Simulation summary

| Formula | Space group | Case | Method | Remark | Result | measured |
|---|---|---|---|---|---|---|
| WMoTe4 | P-6m2 | - | PBE | - | calculated energy band gap 0.75 eV | - |
| Ga₅AlSb₆ | Cm | - | SevenNet-0 (machine-learned potential) | - | formation enthalpy -0.15 eV atom⁻¹ | - |
| ScAlSi₂O₇ | C2 | - | SevenNet-l3i5 (machine-learned potential) | - | wavenumber of the lowest-lying optical phonon at the Brillouin zone centre (negative if imaginary) 105.6 cm-1 | - |
| MgAl | R-3m | - | EAM (force field) | - | average volume per atom 19.2 Å³/atom | - |
| V₆CoNi | Pm-3 | +3% [001] uniaxial strain | r²SCAN | - | average volume per atom 12.6 Å³/atom | - |
| PtAgCu₄ | Pm | - | PBE | - | density of states within about 0.2 eV of the Fermi energy 0.290 states/eV per atom | - |
| wurtzite BAs | P6₃mc | -1% (0001) biaxial strain | PBE | - | wavenumber of the lowest-lying optical phonon at the Brillouin zone centre (negative if imaginary) 133.2 cm-1; direction-averaged optical dielectric constant 9.635; isotropically averaged refractive index n(λ → ∞) 3.104; optical birefringence (extraordinary minus ordinary) 0.133 | unstrained BAs (F-43m): refractive index = 3.02 (single crystal, at 778 nm, Brewster angle) |
| Sr₃PbF₈ | Cmmm | constrained to the Ca₃PbF₈ lattice | PBE+D3 | - | calculated E_g^dir 5.214 eV | - |
| HfSiO₄ | F-43m | - | GW (G0W0@LDA) | - | calculated E_g^dir 7.346 eV | - |
| 3C-SiC | F-43m | +3% biaxial strain in the (111) plane | PBEsol | - | conduction-band effective mass 0.30 m_0 | unstrained SiC (zincblende, F-43m): electron mass = 0.31 m_e |
| ScAsSe2Te | - | sheet | PBEsol | doubtful | IP 4.53 eV | - |
| Ti₃WAl₈ | Amm2 | - | PBEsol | - | average volume per atom 15.3 Å³/atom | - |
| rock-salt GeSe | Fm-3m | - | HSE06 | - | calculated E_g^dir 0.374 eV | GeSe (orthorhombic layered, Pnma): smallest direct gap = 1.21 eV (300 K, photoreflectance) |
| LiScO₂ | P4₁2₁2 | - | MACE-MPA-0 (machine-learned potential) | - | elastic tensor component C44 21.54 GPa; Poisson's ratio (Voigt–Reuss–Hill average) 0.352 | - |
| HgZnTe2 | P3m1 | +1% uniaxial strain along [0001] | PBE0 | - | calculated energy band gap 1.42 eV | - |
| TaSiC2 | P-4m2 | - | MACE-MPA-0 (machine-learned potential) | - | arithmetic mean of the Voigt and Reuss shear moduli 40.22 GPa; modulus of elasticity (Hill average) 111.0 GPa; elastic tensor component C11 260.1 GPa; elastic tensor component C12 76.88 GPa; elastic tensor component C13 115.0 GPa; elastic tensor component C33 252.4 GPa | - |
| In₂NSb | R3m | - | r²SCAN | doubtful | Fermi velocity averaged over the Fermi surface 5.130 10⁵ m/s | - |
| B2 NiMn | - | - | PBEsol | - | average volume per atom 11.8 Å³/atom | volume = 13.23 Å³/atom (diffraction) |
| Sn₅Si₇ | Cm | - | PBEsol | - | density of states within about 0.4 eV of the Fermi energy 0.099 states/eV per atom | - |
| ZrSiO₄ | Cmmm | - | HSE06@PBE | - | calculated energy band gap 3.40 eV | ZrSiO4 (body-centred tetragonal, I41/amd): band gap = 6.5 eV (approximate) |
| 2H-AlN | - | +0.8% (10-10) biaxial strain | PBEsol | - | calculated E_g^dir 4.313 eV | unstrained AlN (2H, P63mc): band gap = 6.2 eV (direct) |
| Y₂Hf₂O₇ pyrochlore | - | under 16 GPa pressure | PBEsol | - | a-axis length 10.13 angstrom; ρ_calc 8.266 g/cm^3; average distance from each atom to its closest neighbor 2.067 angstrom; shortest O–neighbor distance in the first coordination shell 2.019 angstrom; maximum distance from O to its first-shell neighbors 2.193 angstrom; ΔV/V -7.231 % | - |
| Ag2MnFeF7 | Imma | - | PBE+U | - | largest on-site spin moment 4.640 Bohr magnetons | - |
| SrCaSn₂O₆ | P4/mmm | - | PBE | - | average volume per atom 13.6 Å³/atom | - |
| Au2In | P63/mmc | at 15 GPa | PBE | - | density of states within about 0.2 eV of the Fermi energy 0.222 states/eV per atom | - |
| CeOS | F-43m | - | SevenNet-0 (machine-learned potential) | - | average volume per atom 18.5 Å³/atom | - |
| Ca₄Co₃BC₄ | C2/m | - | PBE | - | a-axis length 11.26 angstrom; b lattice parameter 3.734 angstrom; lattice parameter c 9.954 angstrom; β angle of the conventional unit cell 112.3 ° | - |
| FeCoB₂ | P2₁/m | - | PBE | - | magnetization M 0.26 Bohr magnetons per atom | - |
| Ca₂ZnF₆ | Immm | - | PBE+D3(BJ) | - | harmonic mean of the directional hole effective masses 3.266 m_0 | - |
| CdSiN₂ | R3m | - | PBEsol | - | average volume per atom 12.1 Å³/atom | - |
| RbNb4O5F | P4/mmm | on the lattice of KNb4O5F | PBEsol | - | density of states within about 0.4 eV of the Fermi energy 0.236 states/eV per atom | - |
| AlTaS₄ | Cmmm | - | PBEsol | - | formation enthalpy -0.93 eV atom⁻¹ | - |